Simulation summary

formula & symmetry & case & functional & remark & result & observed \\
\hline
trigonal NiCuAl & P3m1 & - & PBEsol & - & Debye characteristic temperature from elastic data 425.3 K & - \\
tetragonal BaMnSb2 & I4/mmm & -1% biaxial strain in the (001) plane & PBE & - & a-axis length 4.415 Å; unit cell dimension c 24.75 Å; crystal density 6.000 g/cm^3; average nearest-neighbor distance ⟨dNN⟩ 3.037 Å; minimum distance from Sb to its nearest neighbors 2.728 Å; longest Sb–X distance (X = first-shell neighbor) 3.122 Å & unstrained BaMnSb2 (D023, I4/mmm): a = 4.53, c = 24.34 Å \\
rhombohedral BiSb & R3m & - & PBEsol & - & Hill-averaged shear modulus GH 23.05 GPa; VRH-averaged elastic modulus E 58.74 GPa; c11 91.63 GPa; c12 28.62 GPa; c13 28.62 GPa; c33 51.02 GPa & - \\
AlInGa4P4As2 & Cm & -2% biaxial strain in the (100) plane & HSE06 & - & computed VBM–CBM gap 1.9 eV & - \\
8H-SiC & - & - & Vashishta (force field) & - & cell volume per atom 10 Å³/atom & volume 10.34 Å³/atom (8-layer polytype, diffraction) \\
Sn2S3Se & P3m1 & - & MACE-MPA-0+D3(BJ) (machine-learned potential) & - & softest optical mode frequency at q = 0 (negative if unstable) 27.95 cm-1 & - \\
PdReS4 & P2/m & on the lattice of PtReS4 & rev-vdW-DF2 & - & computed VBM–CBM gap 0.0 eV & - \\
VSSe & - & two-dimensional crystal, +1% biaxial strain in its plane & PW91 & - & magnetization M 0.3 μ_B/atom & - \\
cubic W2CoGa & Fm-3m & - & PBE & - & crystal density 14.40 g/cm^3; average nearest-neighbor distance ⟨dNN⟩ 2.649 Å; a-axis length 6.117 Å; mean bond length between the W site and its 8 nearest neighbours 2.649 Å & - \\
monoclinic MnFe5 & P2/m & +1% biaxial strain in the (010) plane & PBEsol & - & cell volume per atom 11 Å³/atom & - \\
scheelite-type NaReO4 & - & - & WC & - & directionally averaged hole effective mass (harmonic mean) 2.961 m_e & - \\
monoclinic CoRuGeSi & Pm & - & WC & doubtful: it includes the strain energy of another functional's geometry & ΔHf -0.4 eV atom⁻¹ & - \\
In3AlGaN5 & Cm & - & MACE-MPA-0 (machine-learned potential) & without LO-TO splitting & highest optical phonon frequency at Γ 671 cm-1 & - \\
Al3B5N8 & P3m1 & - & PBE+D3(BJ) & - & a-axis length 2.626 Å; unit cell dimension c 26.60 Å; crystal density 2.583 g/cm^3; average nearest-neighbor distance ⟨dNN⟩ 1.632 Å & - \\
trigonal AlGa2Sb3 & P3m1 & - & r²SCAN & - & Hill-averaged shear modulus GH 33.52 GPa; VRH-averaged elastic modulus E 83.37 GPa; c11 104.3 GPa; c12 32.01 GPa; c13 26.07 GPa & - \\
rhombohedral ordered Hf0.4Zr0.6C & R-3m & - & r²SCAN & - & crystal density 8.944 g/cm^3; average nearest-neighbor distance ⟨dNN⟩ 2.335 Å; a-axis length 3.310 Å; unit cell dimension c 40.54 Å; mean bond length between the Zr site and its 6 nearest neighbours 2.351 Å & - \\
tetragonal ordered Zr0.5Ti0.5O2 & P-4m2 & at 2 GPa & PBEsol & - & computed VBM–CBM gap 2.4 eV & Zr0.5Ti0.5O2 (alloy, Pbcn) at ambient pressure: band gap 3.65 eV (diffuse reflectance at room temperature) \\
monoclinic K2SnGeCl6 & Pm & - & LDA & - & CBM effective mass 1.16 m_e & - \\
cubic PbTiO3 & Pm-3m & on the lattice of PbCrO3 & r²SCAN & - & average nearest-neighbor distance ⟨dNN⟩ 2.087 Å; mean bond length between the Ti site and its 6 nearest neighbours 1.928 Å & - \\
cubic Nb2Fe21C6 & Fm-3m & - & PBE & - & ΔHf 0.0 eV atom⁻¹ & - \\
monoclinic TiSiO4 & P2 & +3.6% biaxial strain in the (001) plane & PBE & - & cell volume per atom 17 Å³/atom & - \\
triclinic MgCdHg3ZnTe6 & P1 & +2.4% uniaxial strain along [010] & r²SCAN & - & cell volume per atom 34 Å³/atom & - \\
hexagonal Ni3Sb & P63/mmc & +1% biaxial strain in the (0001) plane & PET-OMAD-S (machine-learned potential) & - & cell volume per atom 13 Å³/atom & unstrained Ni3Sb (Pmmn): volume 13.02 Å³/atom (diffraction) \\
orthorhombic HfZrSi2O8 & Pmmm & - & r²SCAN & - & cell volume per atom 10 Å³/atom & - \\
rutile SnO2 & P42/mnm & +1.5% biaxial strain in the (001) plane, other dimensions held & LAK & - & directionally averaged hole effective mass (harmonic mean) 1.546 m_e & - \\
orthorhombic CoNi3Si8 & Cmmm & - & PET-OMat-S (machine-learned potential) & - & ΔHf -0.4 eV atom⁻¹ & - \\
ordered InSe0.75S0.25 & - & two-dimensional crystal & PBEsol & doubtful & directionally averaged hole effective mass (harmonic mean) 3.910 m_e & - \\
Ta3AlC2 MAX phase & - & -2.25% uniaxial strain along [0001] & SCAN & - & electronic DOS in a window of about ±0.4 eV centered on the Fermi energy 0.202 states/eV per atom & - \\
Co2NiSi6 & I4/mmm & +2% uniaxial strain along [110], other dimensions held & WC & - & electronic DOS in a window of about ±0.2 eV centered on the Fermi energy 0.263 states/eV per atom & - \\
ZnTe2O5 & Pbcn & - & MACE-MPA-0 (machine-learned potential) & - & Hill-averaged shear modulus GH 24.60 GPa; VRH-averaged elastic modulus E 64.99 GPa; ν_VRH 0.321; vL (polycrystal) 4.148 km/s; vt (polycrystal) 2.130 km/s; Debye characteristic temperature from elastic data 285.9 K & - \\
monoclinic PtPd2Ni5Si8 & Pm & -4.5% biaxial strain in the (100) plane, other dimensions held & PET-OMat-S (machine-learned potential) & - & strain-induced change in total energy 64.61 meV/atom; average in-plane stress (tensile positive) -19.51 GPa & - \\
tetragonal YGaN2 & P-4m2 & +0.75% uniaxial strain along [001] & PET-OMAD-S (machine-learned potential) & - & cell volume per atom 14 Å³/atom & - \\